Benchmark for corundum-type In2S3

Lattice constant c
- calculated, LDA: 17.47 Å
- calculated, r²SCAN: 17.73 Å
- calculated, PBEsol: 17.6 Å
- calculated, HSE06: 17.67 Å
- calculated, PBE: 17.89 Å
- experiment: 17.57 Å (diffraction)

Volume
- calculated, SevenNet-l3i5 (machine-learned potential): 22.92 Å³/atom
- calculated, HSEsol: 21.54 Å³/atom
- calculated, r²SCAN+D4: 22.08 Å³/atom
- calculated, vdW-DF: 24.48 Å³/atom
- calculated, HSE06: 22.11 Å³/atom
- calculated, r²SCAN: 22.3 Å³/atom
- calculated, PBE: 22.93 Å³/atom
- calculated, PBEsol: 21.96 Å³/atom
- calculated, revPBE+D3: 22.39 Å³/atom
- calculated, LDA: 21.47 Å³/atom
- calculated, BLYP: 24.82 Å³/atom
- calculated, PET-MAD-S 1.6+D3(BJ) (machine-learned potential): 21.94 Å³/atom
- calculated, PET-OMat-S+D3(BJ) (machine-learned potential): 22.18 Å³/atom
- calculated, PBEsol+D3(BJ): 21.85 Å³/atom
- experiment: 21.83 Å³/atom (diffraction)

Lattice constant a
- calculated, PBE: 6.663 Å
- calculated, HSE06: 6.587 Å
- calculated, r²SCAN: 6.602 Å
- calculated, PBEsol: 6.568 Å
- calculated, LDA: 6.524 Å
- experiment: 6.561 Å (diffraction)